Computed values

compound, space group, case, method, volume per atom [Å³/atom], lab value
3C-SiC, #216, -, vdW-DF-cx, 10.6, volume = 10.35 Å³/atom (diffraction)
WCr₃N₄, #187, -, SevenNet-0 (machine-learned potential), 9.0, -
NiAgIn₃, #156, +0.5% equibiaxial strain in (101̄0), PBE, 20.9, -
MgTiO₃, #12, -, MACE-MPA-0+D3(BJ) (machine-learned potential), 10.6, MgTiO3 (R-3): volume = 10.25 Å³/atom (diffraction)
zinc-blende InP, F-43m, -2% uniaxial strain along [110], Vashishta (force field), 25.1, unstrained InP (F-43m): volume = 25.41 Å³/atom (diffraction)
Sr₄HfMn₃O₁₂, #65, -, PBE+U, 12.3, -
Sn₃SSe₅, #146, -, PET-OMAD-S+D3(BJ) (machine-learned potential), 23.0, -
ZnO, #186, -, SevenNet-l3i5 (machine-learned potential), 12.4, -
D022 VNi₃, -, +0.5% uniaxial strain parallel to [001], MEAM (force field), 12.0, unstrained VNi3 (I4/mmm): volume = 11.31 Å³/atom (diffraction)
Ru2Ni, P4/nmm, +1% biaxial strain in the (100) plane, PET-MAD-S 1.6 (machine-learned potential), 12.7, -
HfTiSi₂, #31, -1% uniaxial strain parallel to [100], SevenNet-0 (machine-learned potential), 16.1, -
TaWMo2Si8, I-4m2, +2% biaxial strain in the (001) plane, PBE, 14.4, -
Ag₂PbGeTe₄, #40, -1.6% equibiaxial strain in (001), TPSS, 30.7, -
W2Mo2S3Te5, Pm, +0.75% uniaxial strain along [100], optB88-vdW, 24.4, -
BaSrZr2O6, Fm-3m, -, PBEsol, 14.4, -
CsInCl₂, #63, -, r²SCAN, 35.7, -
cubic PbTiO₃, -, -, PET-OMat-S (machine-learned potential), 12.5, "PbTiO3 (P4mm): volume = 12.62 Å³/atom (298 K, diffraction)"
Ti₂Nb₃N₅, #166, P = 20 GPa, PET-OMat-S (machine-learned potential), 9.8, -
MoTaSTe₃, #156, -, PBE+D3(BJ), 23.0, -
8H-ZnS, -, +1.2% equibiaxial strain in (0001), PBEsol, 19.5, "unstrained ZnS (8-layer polytype, P63mc): volume = 19.71 Å³/atom (diffraction)"
SnGe, #166, +1% equibiaxial strain in (0001), GFN1-xTB (tight binding), 29.0, -
MgCd₂Se₃, #119, -, PBE, 28.8, -
CdIn₂SnO₆, #187, -, SevenNet-l3i5 (machine-learned potential), 14.3, -
GdFe₄As₂, #136, -, PBE+U, 14.7, -